DFT results

MgHgTeSe (No. 8) was studied in r2SCAN, where its average volume per atom equals 30.9 Å^3/atom.

MoIrPt₈ (No. 83) was studied in PBEsol, where its bulk modulus B equals 302 GPa.

CsScTe₂ (No. 15) was studied in GAM, where its mean electronic dielectric constant ε∞ equals 4.674 and its static refractive index n(0) averaged over directions equals 2.162.

MgCdZn₂S₃Se (No. 8) was studied in LMBJ, where its electron effective mass equals 0.27 m_0.

Within r2SCAN, ordered BaSe₀.₂₅Te₀.₇₅ (No. 65) (biaxially strained by -0.8% in the (001) plane) is found to have a calculated Eg^dir of 2.000 eV.

Sr₂LaNbO₆ (No. 12) was studied in PBEsol, where its average volume per atom equals 14.9 Å^3/atom.

Sc₄In₃N₇ (No. 160) (uniaxially strained by -1.5% along [0001]) was studied in PET-OMat-S+D3(BJ) (machine-learned potential), where its average volume per atom equals 11.7 Å^3/atom.

Within PET-MAD-S 1.6 (machine-learned potential), NbPt₂ (No. 71) (remark: without LO-TO splitting) is found to have a maximum zone-center phonon frequency (no LO-TO splitting) of 188 1/cm.

TiSi₂C₃ (No. 186) was studied in PET-MAD-S 1.6+D3(BJ) (machine-learned potential), where its GH equals 121.3 GPa, its E_Hill equals 302.5 GPa, its second-order elastic constant C11 equals 419.7 GPa, its second-order elastic constant C12 equals 110.2 GPa, its second-order elastic constant C13 equals 73.58 GPa and its second-order elastic constant C33 equals 435.0 GPa.

L21 MnCo₂Ge (under 2.5 GPa) was studied in PBEsol, where its frequency of the lowest Γ-point optical mode (negative values denote imaginary frequencies) equals 228.7 1/cm.

Within r2SCAN, PtNiAgAl3 (P4mm) is found to have a ΔEf of -0.56 eV atom⁻¹.

Ti2WCu (Fm-3m) was studied in HSE06, where its second-order elastic constant C44 equals 75.14 GPa, its VRH Poisson's ratio equals 0.328, its polycrystalline longitudinal elastic wave velocity vl equals 5.253 km/s, its transverse acoustic velocity vT in polycrystalline form equals 2.659 km/s and its θD from the mean sound velocity equals 360.0 K.

Ga₃BP₄ (No. 160) (under 10 GPa) was studied in r2SCAN, where its average volume per atom equals 16.6 Å^3/atom.

Within PBEsol, ScZn₂SbO₆ (No. 146) (uniaxially strained by +2.4% along [0001]) is found to have a frequency of the lowest Γ-point optical mode (negative values denote imaginary frequencies) of 92.61 1/cm, a mean electronic dielectric constant ε∞ of 4.719, a static refractive index n(0) averaged over directions of 2.172 and a signed birefringence (nε − nω) of -0.009.

LuTaO₄ (lutetium tantalate) (No. 13) (with the lattice vectors of GaTaO₄) was studied in DD-RSH-CAM, where its calculated Eg^dir equals 7.116 eV.

Within optB88-vdW, TaAu₂ (No. 139) is found to have a frequency of the lowest Γ-point optical mode (negative values denote imaginary frequencies) of 109.3 1/cm.

Mg₂NBr (No. 160) was studied in r2SCAN, where its density equals 3.801 g/cm³, its average nearest-neighbour interatomic distance equals 2.331 Å, its cell parameter a equals 3.355 Å, its unit-cell parameter c equals 19.16 Å and its mean bond length between the Mg site and its 3 nearest neighbours equals 2.181 Å.

BaS₃ (barium trisulfide) (No. 41) (uniaxially strained by +1.2% along [010]) was studied in HSE06, where its calculated E_gap equals 2.20 eV. Measurements on BaS3 (P-421m) find an optical gap of 2.6 eV (give or take 0.1, at room temperature, from a Tauc plot of transmittance, on a polycrystalline film).

La₂Ga₃Ge (No. 25) was studied in AM05, where its average volume per atom equals 22.7 Å^3/atom.

Au₃SF₂ (No. 71) (uniaxially strained by +1.6% along [100]) was studied in rVV10, where its calculated E_gap equals 0.00 eV.

NiPdSi₄ (No. 123) was studied in HSE06 (remark: doubtful), where its density of states within about 0.4 eV of the Fermi energy equals 0.228 states/eV per atom.

ScInAl₂N₄ (No. 8) was studied in HSE12s, where its calculated E_gap equals 3.67 eV.

NiPt2Au9 (C2/m) was studied in EAM (force field) (remark: without LO-TO splitting), where its maximum zone-center phonon frequency (no LO-TO splitting) equals 177 1/cm.

Within PBEsol, LaLuAg2Cu2Zn6 (Imm2) (-1.6% biaxial strain in the (010) plane) is found to have a frequency of the lowest Γ-point optical mode (negative values denote imaginary frequencies) of 55.38 1/cm.